Calculations on trigonal Ni4Ag5Sn3 in P3m1, trigonal with PBEsol yield a volume of 15.6 Å³/atom.

Calculations on epsilon-HFeO2 in Pmn21, orthorhombic with PBEsol (remark: doubtful) yield a volume of 6.8 Å³/atom. When it is measured, the volume is 8.19 Å³/atom (diffraction).

Calculations on In2GaAlO6 in P-6m2 (-1.5% biaxial strain in the (0001) plane) with LDA yield a volume of 10.9 Å³/atom.

Calculations on trigonal Te in P3121, trigonal (+2% biaxial strain in the (0001) plane) with r²SCAN+D3(BJ) yield a volume of 35.1 Å³/atom. As measured, unstrained Te (P3121) has a volume of 33.99 Å³/atom (diffraction).

Calculations on cubic CdSe in F-43m, cubic with LDA yield a volume of 27.0 Å³/atom. Experiment gives CdSe (P63mc) a volume of 28.05 Å³/atom (diffraction).

Calculations on hexagonal EuTl2 in P63/mmc, hexagonal with MACE-MPA-0 (machine-learned potential) yield a volume of 31.3 Å³/atom. In the lab, it shows a volume of 29.14 Å³/atom (diffraction).

Calculations on antifluorite Mg2Ge in Fm-3m (at 3 GPa) with PET-OMAD-S (machine-learned potential) yield a volume of 20.3 Å³/atom.

Calculations on trigonal Pd3CoSe2Te2 in P3m1, trigonal (+1.2% biaxial strain in the (0001) plane) with PBE yield a volume of 19.6 Å³/atom.

With LDA, we obtain for trigonal Sn2GeSeTe2 in P-3m1, trigonal (-1% biaxial strain in the (10-10) plane) a volume of 27.2 Å³/atom.

With rev-vdW-DF2, we obtain for tetragonal CuSn2SbBr8 in P4mm, tetragonal a volume of 32.0 Å³/atom.

With PBE, we obtain for Ta2MoC3 in I4/mmm (-2% uniaxial strain along [100]) a volume of 10.9 Å³/atom.

Calculations on rhombohedral ordered W0.25Mo0.75 in R-3m, rhombohedral with PBE yield a volume of 15.8 Å³/atom.